Computed values

When Ga2Se2Te (space group I4_1md) ((100) biaxial strain, ε∥ = +4.5%, ε⊥ = 0) is calculated with B1WC, the calculated band gap is 2.16 eV.
We ran HSE on ZnZrSc2 (space group P4/mmm) and found that its calculated band gap is 0.00 eV.
We ran r²SCAN on Ag2CuBiO4 (space group P1) and found that its calculated band gap is 0.00 eV.
When Zn2Cd3PbSe6 (space group Cm) is calculated with evGW0@r2SCAN, the calculated band gap is 2.13 eV.
When Pt3TeSSe4 (space group P3m1) (+1% biaxial strain in the (0001) plane) is calculated with HSE06+D3(BJ) (remark: doubtful: it relaxed to a cell whose proportions differ from the given one's by over 8%), the calculated band gap is 0.00 eV.
We ran r2SCAN+rVV10 on GeS (space group Cmc2_1) and found that its calculated band gap is 1.06 eV. As measured, GeS (phase not stated) has a band gap of 1.65 eV (indirect, bulk).
We ran WC on CaF2 (space group Fm-3m) (on the lattice of CdF2) and found that its calculated band gap is 7.42 eV. In the lab, unstrained CaF2 (Fm-3m) shows a band gap of 12.5 eV.
When ilmenite-type ZnSnO3 (space group R-3) is calculated with HSE, the calculated band gap is 3.42 eV. Experiment gives it a band gap of 3.7 eV (powder, optical absorption).
We ran HISS+SOC on TiAg4Te4 (space group I-42m) and found that its calculated band gap is 1.57 eV.
When AlTlNAs (space group R3m) is calculated with HISS, the calculated band gap is 0.00 eV.
We ran MGGAC on In8SnPb (space group C2/m) and found that its calculated band gap is 0.00 eV.
We ran HSEsol on KLiCu2Br4 (space group I222) and found that its calculated band gap is 3.28 eV.
When ordered Rb0.25K0.75NaS (space group I4mm) (+3.6% [100]/[001] shear strain) is calculated with SCAN0, the calculated band gap is 4.46 eV.
When CsO (space group Cmce) is calculated with HSE, the calculated band gap is 3.29 eV.
We ran HSE on ordered In0.5Ga0.25Al0.25As (space group I-42m) and found that its calculated band gap is 1.08 eV.
We ran GGA-PBEsol on HgAg2Cl2Br2 (space group C2) and found that its calculated band gap is 1.12 eV.